{"compound": "hexagonal GeO2", "measured": "volume = 13.54 Å³/atom (298 K, diffraction)", "method": "DFT-PBEsol", "volume [Å3/atom]": 14}
{"compound": "trigonal Co3CuIn4", "space_group": "P3m1", "method": "optB86b-vdW", "density of states N(E) averaged over approximately EF ± 0.2 eV [states/eV per atom]": 1.121, "spin polarization near EF [%]": -64.93, "maximum local spin moment [Bohr magnetons]": 1.717}